Simulation summary

formula; symmetry; system; method; calculated VBM–CBM gap [eV]; experiment
zinc-blende BeSe; F-43m; -1% biaxial strain in the (111) plane; HSE06; 3.41; unstrained BeSe (F-43m): band gap 4.0 eV
orthorhombic CHN; -; -; HSE03; 7.75; -
cubic perovskite SrNbO3; Pm-3m; -0.8% biaxial strain in the (111) plane; LAK; 0.00; -
hexagonal K₂NaP; P6₃/mmc, No. 194; -; B1WC; 1.20; -
trigonal ordered Cs₀.₅K₀.₅Te₀.₅Se₀.₅; P3m1, No. 156; ε_[112̄0] = -1.2%, uniaxial; PBEsol0; 2.08; -
tetragonal TmMn₂Sn₂; I4/mmm, No. 139; same cell size and shape as TmMn₂Ge₂; HSE06; 0.00; -
triclinic C₆H₅ClN₂; P1̄, No. 2; -; HISS; 4.04; -
cubic Pb₂SnTiO₆; Fm3̄m, No. 225; +0.75% (001) biaxial strain; PBEsol; 2.44; -
alpha-TeO₂; -; (001) plane strained biaxially by +3%, remaining dimensions unchanged; DD-RSH-CAM; 4.50; unstrained TeO2 (P43212): band gap 3.69 eV (powder, 295 K, diffuse reflectance)
tetragonal WCu₂Al; P4/mmm, No. 123; -; HSE06; 0.00; -
tetragonal Ca₅PdCu₄; P4/mmm, No. 123; -; HISS; 0.00; -
triclinic ordered BeSn₀.₅Ge₀.₅P₀.₅As₁.₅; P1, No. 1; same cell size and shape as Be₂SnPbPAs₃; HSE06; 1.36; -
orthorhombic UAs₂; Pnma, No. 62; +2.4% (100) biaxial strain; HSE06; 0.00; unstrained UAs2 (P4/nmm): band gap 0 eV (a metal, no gap)
tetragonal TiCo₅Al₄; P4/mmm, No. 123; -; LDA; 0.00; -
orthorhombic Mg₂TiSiN₄; Pmn2₁, No. 31; (001) plane strained biaxially by +1.5%, remaining dimensions unchanged; r2SCAN; 2.96; -
monoclinic MnAu₈Cu₂; C2/m, No. 12; +1.5% (100) biaxial strain; WC; 0.00; -
KCu3S2; R-3m; -; r²SCAN+rVV10; 0.21; KCu3S2 (C2/m): band gap 1.46 eV (powder, UV-vis absorption)
tetragonal Cs₂TaOBr₅; I4mm, No. 107; -; HSE06; 3.15; -
Ga4Al3N3As4; Imm2; -; r²SCAN0; 1.59; -
monoclinic Cd₃Mg₃Se₂Te₄; Cm, No. 8; -; HSE06; 2.17; -
monoclinic ScBiO₃; Cc, No. 9; -; HSEsol; 3.70; -
alpha-cristobalite SiO2; P41212; +2.25% shear strain between [001] and [100]; r2SCAN; 6.32; unstrained SiO2 (quartz, P3121): band gap 9.0 eV (approximate)
tetragonal Ag₂ScGaS₄; I4̄2m, No. 121; -; CAM-B3LYP; 5.29; -
trigonal ordered PtS₁.₆Se₀.₄; P3̄m1, No. 164; -; TPSSh; 1.05; -
tetragonal Ba₂HfO₄; I4/mmm, No. 139; -1% (110) biaxial strain; PBEsol; 3.36; -
tetragonal YSi₃; I4/mmm, No. 139; -; optB88-vdW; 0.00; -
monoclinic C₄H₉As₇; P2₁/m, No. 11; -; optB88-vdW; 0.00; -
monoclinic MgV₅O₁₂; C2, No. 5; -; PBEsol; 0.00; -
orthorhombic CsPbIBr₂; Cmc2₁, No. 36; -; PBE0; 4.27; -
rhombohedral IrInF₆; R3̄m, No. 166; -; HISS; 5.16; -
tetragonal As₂O₂Se; I4/mmm, No. 139; -; MS2; 0.00; -
tetragonal Mg₂Sn₅ZnO₈; P4mm, No. 99; -; HSE06; 1.38; -